[HSE06] Co2CuAl3 in P4/mmm, No. 123, (101) slab, 13.4 Å thick film (remark: doubtful: the cells may be in different spin or electronic states, so their differences needn't come from the stated change): vacuum work function = 3.91 eV
[HSE06] silver tetrathiophosphate (Ag3PS4) in Pmn21, No. 31, phosphorus-site selenium (SeP), 1 out of 4: calculated width of the largest electronic gap close to EF = 2.006 eV, calculated gap between the highest occupied and lowest unoccupied levels = 0.000 eV; vs observed: undoped Ag3PS4 (Pmn21): band gap 2.43 eV (powder, diffuse reflectance)
[r2SCAN] MgZrSi2O7 in C2, No. 5, neutral copper interstitial (Cu_i), supercell of 33 atoms: calculated width of the largest electronic gap close to EF = 2.319 eV, calculated gap between the highest occupied and lowest unoccupied levels = 0.387 eV
[MS-PBEl] Ir2PdSn4 in R-3m, No. 166, (10-11) slab, 10.8 Å thick film: density of states N(E) averaged over approximately EF ± 0.2 eV = 0.557 states/eV per atom